Calculated properties

Zr2CuAs2 (P63/mmc) / PBEsol / volume: 17.5 Å³ per atom
Hf2CAs (No. 194), biaxially strained by +1% in the (0001) plane / HISS / volume: 15.9 Å³ per atom
Hf4GaO8 (No. 216), biaxially strained by -1% in the (001) plane / PBEsol / volume: 14.7 Å³ per atom
ordered LiAlSe0.5S1.5 (No. 1), P1 atomic arrangement with 58% mixed pairs / HSE06 / volume: 20.4 Å³ per atom
Nb2Re2S5Te3 (P3m1), +2% biaxial strain in the (0001) plane / r2SCAN+D3(BJ) / volume: 21.2 Å³ per atom
NpP (No. 187) / HSE06 / volume: 24.0 Å³ per atom
Lu2C2N4O (C2/c), -1% biaxial strain in the (001) plane / PBEsol / volume: 10.9 Å³ per atom
ilmenite-type ZnSnO3, pressurized to 10 GPa / SevenNet-0 (machine-learned potential) / volume: 11.2 Å³ per atom
RbSrSb (No. 194) / HSE12 / volume: 37.0 Å³ per atom
NaBaHgSb (No. 216) / PBEsol / volume: 31.0 Å³ per atom
AgZrNO (No. 123), pressurized to 5 GPa / r2SCAN / volume: 12.0 Å³ per atom
C9H5N (P-1) / HSE06+D3 / volume: 11.5 Å³ per atom [experiment: volume = 11.28 Å³/atom (120 K, diffraction)]
Ca2PtRhSi2 (No. 11), biaxially strained by -0.75% in the (001) plane / PBEsol / volume: 19.1 Å³ per atom
WNbPt2 (No. 65) / BEEF-vdW / volume: 16.1 Å³ per atom
NaCd2InS4 (I-42m) / r2SCAN / volume: 26.0 Å³ per atom
Zr5Tl (No. 65), biaxially strained by +0.8% in the (010) plane / r2SCAN / volume: 23.0 Å³ per atom
zeta phase FeZn13, biaxially strained by -1.2% in the (001) plane / PET-OMat-S (machine-learned potential) / volume: 14.5 Å³ per atom [experiment: unstrained FeZn13 (C2/m): volume = 14.66 Å³/atom (293 K, diffraction)]
Ti6Y2N (No. 164) / r2SCAN+SOC / volume: 18.9 Å³ per atom
Cd5HgS3TeSe2 (No. 8), biaxially strained by -2.4% in the (001) plane / PBEsol / volume: 26.9 Å³ per atom
Cd3Sn2Se2Te3 (No. 12) / PET-OMat-S (machine-learned potential) / volume: 28.7 Å³ per atom
C22H17N (No. 5), pressurized to 4 GPa / HSE06+D3 / volume: 8.0 Å³ per atom [experiment: C22H17N (C2) at ambient pressure: volume = 9.67 Å³/atom (133 K, diffraction)]
CaCoGe (No. 129), pressurized to 9 GPa / mBEEF / volume: 16.8 Å³ per atom
SbP (No. 12), pressurized to 0.5 GPa / PET-OMat-S (machine-learned potential) / volume: 27.7 Å³ per atom
BaPd2O4 (No. 11) / r2SCAN / volume: 14.5 Å³ per atom